DyCoSi2 (Cmcm): theory against experiment

Volume. Calculations give 15.99 Å³/atom with DFT-r2SCAN. Experiment gives 15.94 Å³/atom (diffraction).